When cubic ZrOS (+1.5% biaxial strain in the (001) plane) is calculated with PET-OMAD-S (machine-learned potential), the V/N is 15.4 Å3/atom. In the lab, unstrained ZrOS (P213) shows a volume of 15.40 Å³/atom (diffraction).
When Al2Mg (Cmcm, no. 63) is calculated with PBE, the D(E) averaged from about 0.2 eV below to about 0.2 eV above E_F is 0.415 states/eV per atom.